{"formula": "BaBiI", "sg": "#129", "xc": "rev-vdW-DF2", "calculated band gap [eV]": 0.00}
{"formula": "SrV2O6", "sg": "Pnma", "xc": "r2SCAN+rVV10", "enthalpy of formation [eV atom⁻¹]": -2.87}
{"formula": "VRuOsGa", "sg": "#216", "xc": "DFT (r2SCAN)", "cell volume per atom [Å³/atom]": 13.5}
{"formula": "Na2FeGaTe4", "sg": "#121", "xc": "r2SCAN+rVV10", "max. atomic moment [μ_B]": 3.60, "magnetic polarization J [T]": 0.00, "magnetic energy difference ΔE = E_other − E_FM (lowest-energy other order) [meV per magnetic atom]": -51.7}
{"formula": "Sr(HCO2)(OH)", "sg": "#2", "xc": "DFT (r2SCAN)", "enthalpy of formation [eV atom⁻¹]": -1.68}
{"formula": "NaBC2O6", "sg": "#115", "xc": "a learned potential, harmonic, on a structure that the potential relaxed and DFT didn't", "frequency of the softest zone-centre optic mode with a machine-learning interatomic potential (negative when imaginary) [1/cm]": -82, "ω_max(Γ) (MLIP, no LO-TO splitting) [1/cm]": 1732, "lowest cell-doubling zone-boundary phonon frequency (MLIP, imaginary modes shown as negative) [1/cm]": -95, "frequency of the most unstable phonon mode with a machine-learned interatomic potential (negative, or 0 if all modes are stable) [1/cm]": -95, "upper limit of the phonon spectrum predicted by an ML potential [1/cm]": 1806}
{"formula": "RbGeCl3", "sg": "#161", "xc": "r2SCAN+rVV10", "remark": "without LO-TO splitting", "highest optical phonon frequency at Γ [1/cm]": 314}
{"formula": "Cs3Na2TaO5", "sg": "#9", "xc": "DFT (r2SCAN)", "enthalpy of formation [eV atom⁻¹]": -2.06}
{"formula": "ScNbSn", "sg": "P63/mmc", "xc": "DFT (r2SCAN)", "calculated density [g cm⁻³]": 7.07, "cohesive energy (E_coh) [eV atom⁻¹]": 4.98, "density of states at the Fermi level [per eV per atom]": 0.518}
{"formula": "NaLuF4", "sg": "#36", "xc": "r2SCAN+rVV10", "calculated band gap [eV]": 5.81}
{"formula": "SbOCl", "sg": "#12", "xc": "r2SCAN+rVV10", "cell volume per atom [Å³/atom]": 21.6, "experimental value": "SbOCl (P21/c): volume 22.66 Å³/atom (diffraction)"}
{"formula": "Ga3AlSe4", "sg": "P3m1", "xc": "vdW-DF-cx", "cell volume per atom [Å³/atom]": 24.6}